* ZrPd2PtSi4 (Pm): TPSS near-Fermi-level density of states (DOS, window half-width ≈ 0.2 eV) 0.400 states/eV per atom
* RbErS2 (R-3m): DFT (PBEsol) lattice parameter a 4.006 angstrom, unit-cell edge length c 22.55 angstrom, crystal density 5.035 g/cm³, nearest-neighbor distance averaged over all atoms 2.861 angstrom, minimum first-shell coordination distance d_min of Er 2.721 angstrom, first-shell Er bond distance (max.) 2.721 angstrom; vs experimental value: a = 4.026, c = 22.802 Å (293 K, diffraction)
* Cu3SbTe4 (I-42m): MS-B86bl (remark: doubtful: it includes the strain energy of another functional's geometry) formation enthalpy -0.05 eV per atom
* Fe5Ni4Si3 (Imm2): hybrid DFT (HSE06) near-Fermi-level density of states (DOS, window half-width ≈ 0.4 eV) 0.287 states/eV per atom, spin polarization near the Fermi level -12.71 %, largest local magnetic moment (spin contribution) 3.325 Bohr magnetons
* W3Si2 (P4/mbm), -2% (001) biaxial strain: hybrid DFT (HSE06) theoretical band gap 0.00 eV
* Pd6Se (R-3m): SCAN near-Fermi-level density of states (DOS, window half-width ≈ 0.2 eV) 0.768 states/eV per atom
* Sc2V2AsP3O16 (Cm), FM spin arrangement: r²SCAN0 largest local magnetic moment (spin contribution) 1.880 Bohr magnetons
* carbon disulphide (P4_2/mnm), under 6 GPa pressure: GW (G0W0@r²SCAN) theoretical direct gap Eg,dir 3.956 eV